Simulation summary

When the (110) Si3C surface (Imm2, #44) (16.1 Å film) is calculated with DFT-LDA, the computed band-gap energy is 0.00 eV.
We ran DFT-LDA on the (110) surface of RhCuAl2 (P4/mmm) (8.4 Å film) and found that its computed band-gap energy is 0.00 eV.
When the (11-20) Ti4CdAlC2 surface (P-6m2, #187) (7.6 Å film) is calculated with GGA-PBEsol, the computed band-gap energy is 0.00 eV.
When the (10-11) surface of SrAl2Si2 (P-3m1) (13.1 Å film) is calculated with GGA-PBEsol, the computed band-gap energy is 0.00 eV.
When ordered Sn0.5Si0.5O2 (Cmmm, #65) is calculated with GGA-PBE, the computed band-gap energy is 1.93 eV.
When In4TeSe2S (Cm, #8) is calculated with HSE06@PBE, the computed band-gap energy is 1.01 eV.
When bulk ZrSSe (alloy, P-3m1) is measured, the band gap is 1.32 eV (optical absorption). When a sheet of ZrSSe (P3m1) (2 layers) is calculated with HSE06@PBE (remark: doubtful: the k-mesh, or the interpolation on it, may be too coarse), the computed band-gap energy is 1.37 eV.
In the lab, Se0.5Te0.5 (alloy, P3121) shows an optical gap of 0.75 eV (approximate, nominal composition, optical absorption). We ran HSE06+D3(BJ) on TeSe (P2, #3) and found that its computed band-gap energy is 0.69 eV.
We ran GGA-PBEsol on Li4GeSiS6 (Cm, #8) and found that its computed band-gap energy is 2.23 eV.
When WSSe (P3m1) is measured, the optical gap is 1.84 eV (film, 1 layer, photoluminescence band centre). When a sheet of 2H-WSSe (P63mc) (3 layers) is calculated with HSE, the computed band-gap energy is 0.82 eV.
We ran HSEsol on Tl4C2TeSe (R3m) and found that its computed band-gap energy is 0.00 eV.
When ordered Nb0.5Ta0.5O2 (Cm, #8) is calculated with DFT-LDA, the computed band-gap energy is 0.00 eV.
We ran GGA-PBE on GeSi2 (P3m1) and found that its computed band-gap energy is 0.55 eV.
We ran HSE06@PBE on Ba2HfPbO6 (P4/mmm, #123) and found that its computed band-gap energy is 1.60 eV.
When the (110) ZrCrRu2 surface (P4/mmm, #123) (8.9 Å film) is calculated with RPBE, the computed band-gap energy is 0.00 eV.
We ran GGA-PBE on a freestanding sheet of W3SeS5 and found that its computed band-gap energy is 1.91 eV.